DFT results

crystal & symmetry & system & method & remark & result & experiment \\
\hline
SnHfO$_{4}$ & Cmmm, #65 & +3% biaxial strain parallel to (001), zero out-of-plane strain & DFT (PBE) & - & average nearest-neighbor distance 2.112 angstrom; smallest first-neighbour distance of oxygen 2.101 angstrom; distance from O to its farthest first-shell neighbor 2.177 angstrom & - \\
PdFe$_{2}$MnB$_{2}$ & Cmm2, #35 & under biaxial strain of +3% in the (100) plane & DFT (PBEsol) & - & mean atomic volume 9.8 A^3/atom & - \\
Ni$_{2}$Pt$_{5}$Ho$_{4}$Si$_{2}$ & Pbam, #55 & - & DFT (PBE) & - & a 6.788 angstrom; b lattice parameter 16.87 angstrom; c 4.022 angstrom & - \\
Cs2AuMnCl6 & P-3m1 & at 8 GPa & DFT (PBE) & - & relative volume variation -23.89 % & - \\
Al$_{2}$GaB$_{2}$N$_{5}$ & R3m, #160 & - & DFT (PBE) & - & second-order elastic constant C$_{13}$ 91.67 GPa; second-order elastic constant C$_{33}$ 592.3 GPa; second-order elastic constant C$_{44}$ 106.4 GPa; Poisson's ratio (Hill) 0.302; Vickers hardness H$_{V}$ from an empirical formula 15.50 GPa; polycrystalline longitudinal sound velocity 9.543 km s⁻¹ & - \\
BiSbSTe$_{2}$ & R3m, #160 & - & DFT-LDA & - & E$_{f}$ -0.23 eV/atom & - \\
Rh$_{4}$TaScLi$_{2}$ & R$\bar{3}$m, #166 & - & DFT (PBEsol) & - & electronic DOS in a window of about ±0.2 eV centered on the Fermi energy 0.460 states/eV per atom & - \\
PtW & P4/mmm, #123 & -4.5% [110] uniaxial strain & r2SCAN meta-GGA & - & electronic DOS in a window of about ±0.2 eV centered on the Fermi energy 0.637 states/eV per atom; Fermi velocity averaged over the Fermi surface 4.970 10⁵ m/s; strain energy E$_{s}$ 19.41 meV/atom; uniaxial stress (tension positive) -8.202 GPa & - \\
NiPdCoFe & Pmmm, #47 & +3% [010] uniaxial strain & r2SCAN meta-GGA & - & magnetization M 1.47 Bohr magnetons per atom & unstrained Fe0.25Co0.25Ni0.25Pd0.25 (alloy, Fm-3m): saturation moment per atom = 1.478 μB (magnetization isotherm at 50 K) \\
GeSc$_{2}$SeTe$_{3}$ & Imm2, #44 & +0.75% [001] uniaxial strain & DFT (PBEsol) & - & strain energy E$_{s}$ 0.384 meV/atom; uniaxial stress (tension positive) 0.661 GPa & - \\
rutile VO$_{2}$ & - & - & DFT (PBEsol) & doubtful & E$_{f}$ -2.47 eV/atom & formation enthalpy = -713 kJ/mol, or -2.46 eV/atom (tetragonal) \\
ordered Ge$_{0.25}$Si$_{0.75}$ & Pmn2$_{1}$, #31 & under biaxial strain of +1.5% in the (010) plane & SevenNet-l3i5 (machine-learned potential) & without LO-TO splitting & maximum zone-center phonon frequency (no LO-TO splitting) 431 cm-1 & Ge0.25Si0.75 (diamond-type random alloy, Fd-3m): highest zone-centre phonon = 502 cm⁻¹ (film, 300 K, Raman scattering) \\